Computed values

monoclinic CaEuSn₄ (#10) by GGA-PBEsol -> magnetic moment per atom 1.17 μB per atom
monoclinic Ag₂VPO₆ (#12) by r2SCAN meta-GGA -> average volume per atom 12.2 Å³ per atom [observed: volume 12.33 Å³/atom (diffraction)]
monoclinic CaAl₂O₄ (#11), +0.8% isotropic strain within the (001) plane by HSE06 hybrid DFT -> cell parameter a 5.593 Å, cell parameter along the b axis 3.797 Å, lattice constant c 7.021 Å, density ρ 3.593 g/cm³, ⟨d_NN⟩ 1.949 Å, smallest first-neighbour distance of oxygen 1.875 Å [observed: CaAl2O4 (P21/m): a = 5.556, b = 3.763, c = 7.056 Å (on the paper's own axes); unstrained CaAl2O4 (P21/c): density 2.981 g/cm³ (298 K)]
rhombohedral SrTiO₃ (#161) by HSE06 hybrid DFT -> calculated E_g (direct) 3.635 eV [observed: SrTiO3 (cubic perovskite): smallest direct gap 3.75 eV (298 K, Gamma-Gamma)]
In5Al3As8 (Cm) by HSE06 hybrid DFT -> calculated E_g (direct) 1.120 eV
hexagonal AgAuAl₂O₄ (#187), uniaxially strained by +1% along [0001] by GGA-PBEsol -> E_strain 1.470 meV/atom, uniaxial normal stress (compression negative) 4.492 GPa
orthorhombic TiPTe (#71) by HSE06 hybrid DFT (remark: without LO-TO splitting) -> highest Γ-point phonon frequency 349 cm⁻¹
tetragonal IrRuNi₂Si₂ (#99) by r2SCAN meta-GGA (remark: doubtful: the cells may be in different spin or electronic states, so their differences needn't come from the stated change) -> lattice constant c 6.010 Å, density ρ 10.56 g/cm³, ⟨d_NN⟩ 2.335 Å
Ni6SiSb (P4/mmm) by HISS -> C33 311.4 GPa, C44 103.9 GPa, ν_H 0.326, isotropic aggregate V_P 6.021 km/s, transverse elastic wave velocity in the polycrystal 3.061 km/s, θ_D from the mean sound velocity 456.2 K
AlInWO6 (P312), +2% biaxial strain in the (10-10) plane by PBE0 -> calculated band-gap energy 4.38 eV
CaPdH2 (R-3m) by vdW-DF-cx -> formation energy per atom -0.53 eV/atom
Cu2CaCl4 (P-42m) by GFN1-xTB (tight binding) -> electron band mass 0.46 m_e
Ag3AlGa2O6 (C2/m) by GGA-PBEsol -> average volume per atom 11.6 Å³ per atom
monoclinic Li₂SiTe₃ (#9) by r2SCAN meta-GGA -> formation energy per atom -0.64 eV/atom
tetragonal MgLi₂SnTe₄ (#82), external pressure of 3 GPa by PET-OMAD-S (machine-learned potential) -> average volume per atom 29.2 Å³ per atom
orthorhombic In₂Ga₃BAs₆ (#25) by HSE06 hybrid DFT -> electron band mass 0.07 m_e
rhombohedral In₂Al₂NSb₃ (#160) by MACE-MPA-0 (machine-learned potential) -> formation energy per atom 0.06 eV/atom
tetragonal Na₂Li₂Cl₃Br (#123) by BEEF-vdW (remark: doubtful: the cell and its end members may not have kept one structure) -> mixing energy relative to Li₄Cl₃Br and Na₄Cl₃Br in the Pm3̄m structure 30.17 meV/atom
monoclinic MgPb₂SnTe₂S₂ (#10) by PET-OMat-S (machine-learned potential) -> formation energy per atom -0.50 eV/atom
B19 MoIr (#51), +1% isotropic strain within the (001) plane by vdW-DF2 -> average volume per atom 16.3 Å³ per atom [observed: unstrained MoIr (Pmma): volume 14.64 Å³/atom (diffraction)]
Mo3SSe5 (P3m1) by r²SCAN+rVV10 -> formation energy per atom -0.55 eV/atom
rhombohedral InGaAl₃As₅ (#160), constrained to the InGaAl₃P₅ lattice by DFT-LDA -> calculated E_g (direct) 0.885 eV
TiRhCu2 (I4/mmm) by GGA-PBEsol (remark: doubtful: differences from other cells or methods may come from unequal k-meshes, smearings or other settings) -> lowest zone-centre optic mode frequency (negative when imaginary) 164.5 cm⁻¹
rhombohedral GeSi₆C (#160) by DFT-LDA -> average volume per atom 17.8 Å³ per atom
orthorhombic TaWV₄ (#65) by GGA-PBEsol -> θ_D from the mean sound velocity 282.6 K
orthorhombic GaAlIn₂PAs₃ (#25) by r²SCAN-L -> average volume per atom 25.0 Å³ per atom
Ta3Te (Pm-3n) by r2SCAN meta-GGA -> average volume per atom 18.3 Å³ per atom
trigonal ZrNb₂TaS₈ (#156) by optPBE-vdW -> average volume per atom 21.2 Å³ per atom
Hg2Cd4SeTe5 (P3m1) by HSE06 hybrid DFT -> calculated band-gap energy 0.72 eV
tetragonal YZrPb (#129) by WC -> density of states within about 0.2 eV of the Fermi energy 0.813 states/eV per atom
tetragonal BeZnSi₂Sb₄ (#82) by SCAN0 -> calculated E_g (direct) 2.096 eV
tetragonal Cs₂Na₂Mg₄As₃P (#107) by r2SCAN meta-GGA -> static relative permittivity 12.3